Calculated properties

Q: What does DFT (r2SCAN) give for La4Zn2O (space group Pbam) (remark: the magnetic order is undecided)?
A: The maximum atomic magnetic moment μ_max is 0.09 μB, the μ_0M is 0.00 T, the magnitude of the spin polarisation P at the Fermi energy is 5 % and the energy advantage of parallel spin alignment over the best alternative arrangement is -13 meV per magnetic atom.

Task: estimate the hybrid DFT (HSE06) result for Ta7HoO19 (space group P-6c2, hexagonal) (remark: 4f levels left out).
Answer: theoretical band gap 4.8 eV

Task: estimate the DFT (r2SCAN) result for TlKSe3 (space group Cmc2_1, orthorhombic).
Answer: volumetric mass density 5.26 g/cm³, formation energy with respect to competing phases 16 meV per atom and cohesion energy 2.73 eV/atom

Task: estimate the evGW0 result for orthorhombic perovskite yttrium scandate.
Answer: theoretical band gap 7.5 eV
In experiments on YScO3 (amorphous), the band gap is 6.0 eV (film).

Q: What does the RPA on the volume (on PBEsol's orbitals) give for RbNaO (space group P4/nmm)?
A: The RPA equilibrium volume is 17.83 Å³/atom.

Task: estimate the DFT (r2SCAN) result for the (010) surface plane of Ti2ScN3 (space group Immm, orthorhombic).
Answer: surface energy per unit area 1.4 J/m2

Task: estimate the derived from the RPA on the spins' coupling (on r2SCAN+U's orbitals) result for calcite-type iron borate (space group R-3c, rhombohedral).
Answer: ΔE_RPA = E(FM) − E(lowest antiparallel order) 90 meV per magnetic atom

Task: estimate the hybrid DFT (HSE06) result for silicon phosphide (SiP) (space group P6_3/mmc, hexagonal).
Answer: theoretical smallest direct gap 2.38 eV
Measurements on SiP (Cmc21) find a band gap of 1.71 eV.

Task: estimate the DFT (r2SCAN) result for NiLa3Ge2 (space group Pnma, orthorhombic).
Answer: bulk modulus B_0 56 GPa

Task: estimate the DFT (r2SCAN) result for Hf3ScN2 (space group P-3m1, trigonal).
Answer: volume 16 Å³/atom

Task: estimate the DFT (r2SCAN) result for Ti8C3N4 (space group C2/m, monoclinic).
Answer: net spin moment 0.0 Bohr magnetons per atom

Task: estimate the DFT (r2SCAN) result for the (110) surface plane of ScBaO3 (space group Pm-3m, cubic).
Answer: surface energy per unit area 0.6 J/m2